DFT results

According to PW91, Al3GaSb2As2 in Fmm2 (+1.6% biaxial strain in the (001) plane, other dimensions held) has a calculated smallest direct gap of 0.397 eV. According to DFT-PBE, BaSr2Zr3O9 in P-3m1 has a calculated band gap of 3.29 eV. At the HSE06@PBE level, CdZnSSe in P3m1 (+1% equibiaxial strain in (0001)) shows a calculated smallest direct gap of 1.988 eV. As measured, Cd0.5Zn0.5S0.5Se0.5 (wurtzite, P63mc) has a band gap of 2.45 eV (film, 300 K, optical transmission). According to PET-OMat-S (machine-learned potential), cubic tungsten trioxide (remark: without LO-TO splitting) has a highest optical phonon frequency at Γ of 621 1/cm. At the RPBE level, ordered Si0.5Sn0.5 in P-3m1 (remark: doubtful: it includes the strain energy of another functional's geometry) shows a heat of formation of 0.20 eV atom⁻¹. At the DFT-PBE level, NbNiSi in F-43m (-2.25% biaxial strain in the (111) plane, other dimensions held) shows a calculated band gap of 0.00 eV. At the PET-OMAD-S (machine-learned potential) level, ω-titanium (+1% equibiaxial strain in (10-10)) shows a V/N of 16.7 Å3/atom. When unstrained Ti (P63/mmc) is measured, the volume is 17.66 Å³/atom (diffraction). At the hybrid DFT (HSE06) level, GaAl2AsSb2 in P3m1 shows a calculated smallest direct gap of 0.723 eV.